Simulation summary

- IrCuAl2 (No. 187): DFT-PBEsol bulk elastic modulus 163 GPa
- Ca3GeO5 (No. 215): DFT-PBEsol lowest zone-center optical phonon frequency (negative if imaginary) 152.4 cm⁻¹, average high-frequency dielectric constant 3.609, static refractive index n(0) averaged over directions 1.900, signed birefringence (nε − nω) 0.000
- MgZr2Au (No. 99): DFT-PBEsol (remark: without LO-TO splitting) ω_max(Γ) 238 cm⁻¹
- RbNaMg2As2 (No. 99): DFT-PBEsol (remark: doubtful) low-frequency dielectric constant 14.9
- WSn2S5Te (No. 156): r2SCAN+D3(BJ)+SOC theoretical band gap Eg 0.00 eV
- Cu2Se (No. 224): DFT-HSE06 atomic volume 24.0 Å³/atom; vs experiment: Cu2Se (F-43m): volume 16.60 Å³/atom (diffraction)
- Zn2Cd2SeTe3 (C2), on the lattice of Zn2Cd2STe3: DFT-r2SCAN theoretical smallest direct gap 1.425 eV
- BePbPAs (No. 24): PET-OMat-S (machine-learned potential) formation enthalpy -0.03 eV/atom
- TaSe2 (No. 166), +1% (0001) biaxial strain: HISS theoretical band gap Eg 0.00 eV; vs experiment: unstrained TaSe2 (P63/mmc): band gap 0 eV (a metal, no gap)
- LaCu2Zn2 (No. 139): BEEF-vdW elastic constant C33 80.61 GPa, elastic constant C44 28.84 GPa, Voigt-Reuss-Hill Poisson ratio ν_VRH 0.408, speed of sound (longitudinal, polycrystalline) 3.527 km s⁻¹, polycrystalline shear wave velocity 1.391 km s⁻¹, Debye temperature (elastic) 175.5 K
- VIrO4 (No. 65): DFT-r2SCAN formation enthalpy -1.76 eV/atom
- ordered Sn0.5Si0.125Ge0.375 (No. 25): rev-vdW-DF2 mean density of states in a window of roughly ±0.2 eV centred on EF 0.144 states/eV per atom
- Ga5P3Se3 (Pmm2): DFT-r2SCAN formation enthalpy -0.60 eV/atom
- Ba2PtO4 (No. 55): DFT-r2SCAN lowest zone-center optical phonon frequency (negative if imaginary) 52.13 cm⁻¹
- Ti4CoIrAl4 (No. 2): DFT-HSE06 theoretical band gap Eg 0.00 eV
- CdIn2SiO6 (R3): DFT-PBEsol G_Hill 61.39 GPa, polycrystalline Young's modulus (Hill) 164.1 GPa, elastic constant C11 306.2 GPa, elastic constant C12 163.6 GPa, elastic constant C13 97.32 GPa